First-principles data

When RuPoBr₆ [P3̄1c, #163] is calculated with r2SCAN+rVV10, the theoretical lowest direct bandgap is 0.86 eV. When NiTeO4 [I41md] is calculated with r2SCAN+U, the theoretical lowest direct bandgap is 0.47 eV. When Be3B2C [Pnma] is calculated with HSE06 hybrid DFT, the theoretical lowest direct bandgap is 1.29 eV. When HfVO₃ [Pnma, #62] is calculated with r2SCAN+U, the theoretical lowest direct bandgap is 1.35 eV. We ran HSE06 hybrid DFT on ZnFe2S4 [Pmn21] and found that its theoretical lowest direct bandgap is 2.36 eV. We ran r2SCAN+rVV10 on SnMo₂Se₅ [P2₁, #4] and found that its theoretical lowest direct bandgap is 0.79 eV. When pyrochlore lutetium pyrogermanate [Fd3̄m, #227] is calculated with HSE06 hybrid DFT, the theoretical lowest direct bandgap is 5.40 eV and the theoretical electronic band gap E_g with SOC included is 5.19 eV. We ran r2SCAN meta-GGA on LaTa₂NbN₆ [P2₁2₁2₁, #19] and found that its theoretical lowest direct bandgap is 1.50 eV. When Mg3IrO6 [Ia-3] is calculated with r2SCAN meta-GGA, the theoretical lowest direct bandgap is 0.85 eV. We ran HSE06 hybrid DFT on TaMoO₄ [P2/c, #13] and found that its theoretical lowest direct bandgap is 2.75 eV. When CoAl₂Se₄ [P4̄2c, #112] is calculated with r2SCAN+rVV10, the theoretical lowest direct bandgap is 1.36 eV. When Cs4Pb8Sn [I4mm] is calculated with HSE06 hybrid DFT, the theoretical lowest direct bandgap is 1.53 eV. When FeRu₂S₆ [Pca2₁, #29] (spin polarisation off) is calculated with r2SCAN+rVV10, the theoretical lowest direct bandgap is 0.88 eV. When WOSe [P3m1, #156] is calculated with r2SCAN+rVV10, the theoretical lowest direct bandgap is 2.36 eV. When LiGaSiSe4 [Pc] is calculated with HSEsol, the theoretical lowest direct bandgap is 3.44 eV, the theoretical electronic band gap E_g with SOC included is 3.23 eV, the density is 4.18 g/cc and the energy above the lowest-energy combination of other phases is 20 meV atom⁻¹. We ran r2SCAN+rVV10 on TbInS3 [Cmcm] (no spin) (remark: 4f levels left out) and found that its theoretical lowest direct bandgap is 1.70 eV. When MgBeW2N4 [R3m] is calculated with HSE06 hybrid DFT, the theoretical lowest direct bandgap is 0.81 eV. We ran r2SCAN+U on TlFeO2 [Ima2] and found that its theoretical lowest direct bandgap is 2.83 eV. We ran HSE06 hybrid DFT on V2O5 [Imm2] and found that its theoretical lowest direct bandgap is 2.40 eV. Experiment gives V2O5 (Pmmn) a smallest direct gap of 2.3 eV (powder, diffuse reflectance). When PtAu2MoO6 [Pbcm] is calculated with r2SCAN meta-GGA, the theoretical lowest direct bandgap is 0.93 eV. We ran HSE06 hybrid DFT on CuGa₃P₂S₂ [P4̄m2, #115] and found that its theoretical lowest direct bandgap is 1.92 eV. When CrHfNSe₂ [P2₁/m, #11] is calculated with r2SCAN+rVV10, the theoretical lowest direct bandgap is 0.79 eV. When Li₂MnF₃ [P4/mmm, #123] is calculated with HSE06 hybrid DFT, the theoretical lowest direct bandgap is 2.16 eV, the density is 2.97 g/cc and the energy above the lowest-energy combination of other phases is 160 meV atom⁻¹. We ran r2SCAN meta-GGA on TmSc₃O₆ [C2, #5] (remark: 4f levels left out) and found that its theoretical lowest direct bandgap is 4.59 eV.